Simulation summary

Cu4YLi (space group F-43m, No. 216), [110] axis strained by -2.25%, remaining dimensions unchanged
functional: r2SCAN
density of states within about 0.2 eV of the Fermi level: 0.568 states/eV per atom

ordered PtNiGa1.5Al1.5 (space group Pm, No. 6)
functional: PBE
lowest optical phonon at the zone centre (negative if imaginary): 72.49 cm⁻¹

ordered Ba0.5Sr0.5TiO3 (space group P4/mmm, No. 123), ε_biax = +0.75% in the (100) plane
functional: PBEsol
energy relative to the unstrained cell: 1.443 meV/atom
mean in-plane stress, positive in tension: 2.623 GPa

VAlC2 (space group R3m, No. 160)
functional: PET-OMat-S (machine-learned potential)
remark: without LO-TO splitting
highest zone-center phonon: 802 cm⁻¹

NbFePb2O6 (space group P4/mmm, No. 123), under uniaxial strain of +1% in the [001] direction
functional: PBE
remark: not the ground state
magnetic moment: 0.4 μB per atom

ordered Ge0.25Si0.75 (space group P2/m, No. 10), -2.4% (100) biaxial strain, out-of-plane dimension fixed
functional: SevenNet-0 (machine-learned potential)
remark: without LO-TO splitting
highest zone-center phonon: 415 cm⁻¹
expt.: Ge0.25Si0.75 (diamond-type random alloy, Fd-3m): highest zone-centre phonon 502 cm⁻¹ (film, 300 K, Raman scattering)

WMo (space group Cmme), -1.6% biaxial strain in the (001) plane
functional: r2SCAN
remark: doubtful
energy relative to the unstrained cell: 12.85 meV/atom

Zn3SeTe2 (space group P3m1, No. 156)
functional: GLLB-SC
electron effective mass: 0.12 electron masses

CuAu-ordered In0.5Ga0.5Sb
functional: HSE06
computed band gap: 0.2 eV
expt.: In0.5Ga0.5Sb (alloy, F-43m): band gap 0.43 eV

GeBiSbSe4 (space group R3m, No. 160)
functional: LDA
volume: 25 Å³ per atom

K3HI2 (space group P4/mmm, No. 123)
functional: PET-OMat-S+D3(BJ) (machine-learned potential)
elastic constant C11: 20.69 GPa
elastic constant C12: 11.14 GPa
elastic constant C13: 1.42 GPa
elastic constant C33: 15.94 GPa
elastic constant C44: -6.97 GPa

In2GaP3 (space group Imm2)
functional: HSE06
computed smallest direct gap: 1.738 eV